Formula & Symmetry & Case & Functional & Result & measured \\
\hline
manganese oxide MnO & P4_2/mnm, No. 136 & - & r2SCAN+U & V/N 13.9 Å3/atom & MnO (Fm-3m): volume = 10.99 Å³/atom (diffraction) \\
chromium uranium tungsten oxide Cr2UWO8 & P2, No. 3 & - & r2SCAN & V/N 11.3 Å3/atom & - \\
copper manganese oxide Cu2Mn3O8 & C2/m, No. 12 & - & r2SCAN+rVV10 & calculated Eg 0.77 eV & - \\
lanthanum silver hydride La2AgH2 & I4/mmm, No. 139 & - & r2SCAN+D3 & formation energy from the elements -0.52 eV atom⁻¹ & - \\
1T-Lu2CCl2 & P-3m1 & - & r2SCAN+rVV10 & calculated Eg (freestanding monolayer) 1.20 eV & - \\
intermetallic TiFeAl & Cmcm, No. 63 & - & PBE & V/N 14.1 Å3/atom & - \\
intermetallic Cs2InBi & Pbcm, No. 57 & - & r2SCAN & formation energy from the elements -0.47 eV atom⁻¹ & - \\
PaO2F & Fm-3m, No. 225 & - & r2SCAN & V/N 10.3 Å3/atom & - \\
ZnMn2O4 & I41/a & - & r2SCAN+U & magnetic moment 0.00 μB/atom & - \\
copper nickel oxide CuNiO2 & C2/m, No. 12 & - & r2SCAN+U & calculated lowest direct bandgap 1.22 eV & - \\
SrAuSn2 & Cmcm & - & r2SCAN & density ρ 7.84 g cm⁻³; decomposition energy (negative if stable) 10 meV/atom; cohesive energy 3.54 eV atom⁻¹; DOS at the Fermi level 0.32 per eV per atom & - \\
lithium iron copper arsenide LiFe2CuAs2 & P4/nmm, No. 129 & - & r2SCAN & formation energy from the elements -0.25 eV atom⁻¹ & - \\
AlB2-type Ni2Th & - & - & r2SCAN & V/N 18.1 Å3/atom & volume = 17.34 Å³/atom (diffraction) \\
manganese iron phosphide MnFe2P & I-4, No. 82 & - & r2SCAN & V/N 11.9 Å3/atom & - \\
LaMnNi4 & F-43m & - & r2SCAN & density ρ 8.21 g cm⁻³; decomposition energy (negative if stable) 76 meV/atom; cohesive energy 4.49 eV atom⁻¹; DOS at the Fermi level 0.82 per eV per atom & - \\
Na3H3O2 & Ama2, No. 40 & - & PBE & density ρ 1.61 g cm⁻³; decomposition energy (negative if stable) 8 meV/atom; cohesive energy 3.07 eV atom⁻¹ & - \\
inverse spinel Mg2TiO4 & Imma & - & r2SCAN+U & density ρ 3.55 g cm⁻³; decomposition energy (negative if stable) 24 meV/atom & Mg2TiO4 (Fd-3m): density = 3.52 g/cm³ (293 K) \\
molybdenum rhodium silicide MoRhSi & Pnma, No. 62 & - & r2SCAN & magnetic moment 0.00 μB/atom & - \\
rubidium manganese iron sulfide Rb3Mn2Fe2S6 & C2/m, No. 12 & - & r2SCAN & density ρ 3.35 g cm⁻³; decomposition energy (negative if stable) 39 meV/atom; cohesive energy 3.86 eV atom⁻¹ & - \\
ullmannite-type IrSbSe & P2_13, No. 198 & start: r²SCAN & G0W0 from r2SCAN & minimum direct G0W0 band gap (r2SCAN starting point) 2.01 eV; offset of the smallest direct gap above the band gap in G0W0 starting from r2SCAN 0.27 eV & - \\
RbIF8 & Amm2, No. 38 & - & LDA & density ρ 4.34 g cm⁻³ & - \\
LuZr2Ga3 & Cmcm & - & r2SCAN & formation energy from the elements -0.69 eV atom⁻¹ & - \\
yttrium sulfide Y2S3 & Pnma, No. 62 & - & HSE06 & formation energy from the elements -2.32 eV atom⁻¹ & Y2S3 (P21/m): formation enthalpy = -1180 kJ/mol (298 K) \\
P4S3Br2 & Pmn21 & - & r2SCAN+D4 & density ρ 2.53 g cm⁻³; decomposition energy (negative if stable) 60 meV/atom & - \\